When orthorhombic Ni3Cr in Pmmm is calculated with PBEsol (remark: doubtful: the cells may be in different spin or electronic states, so their differences needn't come from the stated change), the electronic density of states near the Fermi level (within about 0.2 eV) is 1.315 states/eV per atom.
We ran BEEF-vdW on tetragonal Fe3YBa2O8 in P4/mmm and found that its magnetic moment is 0.9 μB per atom.
When orthorhombic IrF4 in Fdd2 (+0.5% biaxial strain in the (100) plane) is calculated with r²SCAN, the unit cell dimension a is 9.199 Å, the b-axis length is 9.782 Å, the c-axis lattice parameter is 5.694 Å, the theoretical density is 6.954 g/cm³, the mean nearest-neighbour (NN) spacing is 1.927 Å and the minimum distance from Ir to its nearest neighbors is 1.873 Å. In experiments on IrF4 (Fdd2), a = 9.64 Å (296 K, X-ray powder diffraction, on the paper's own axes).
We ran HSE06 on monoclinic C4H7BrINSe2 in Cc and found that its d_avg (Se site to first-shell neighbours) is 1.896 Å.
When tetragonal ordered Zr0.8Ti0.2Mg in P4/mmm (+2% biaxial strain in the (001) plane) is calculated with WC, the theoretical bandgap energy is 0.0 eV.
When SrAg4 in I4/mmm is calculated with PBEsol, the electronic density of states near the Fermi level (within about 0.2 eV) is 0.371 states/eV per atom.
When orthorhombic PdO2F in C2221 (-3% biaxial strain in the (010) plane) is calculated with OFR2, the electronic density of states near the Fermi level (within about 0.2 eV) is 0.471 states/eV per atom.
When tetragonal Ga2CoMgSr in P4/mmm (no spin) is calculated with r²SCAN, the theoretical bandgap energy is 0.0 eV.
We ran PBEsol on cubic Ag4AuHf in F-43m and found that its theoretical bandgap energy is 0.0 eV.
When orthorhombic WO3 in Pbcn (+3.6% uniaxial strain along [001], other dimensions held) is calculated with r²SCAN, the theoretical bandgap energy is 1.8 eV. In experiments on unstrained WO3 (P21/c), the band gap is 2.75 eV (crystalline).
When Rb3K2CuAsP in R-3m (R-3m order with 100% unlike pairs) is calculated with PBEsol, the formation enthalpy is -0.3 eV per atom.
When CTl4Cl6O in R3m is calculated with LDA, the hole effective mass mh* harmonically averaged over directions is 1.040 m0.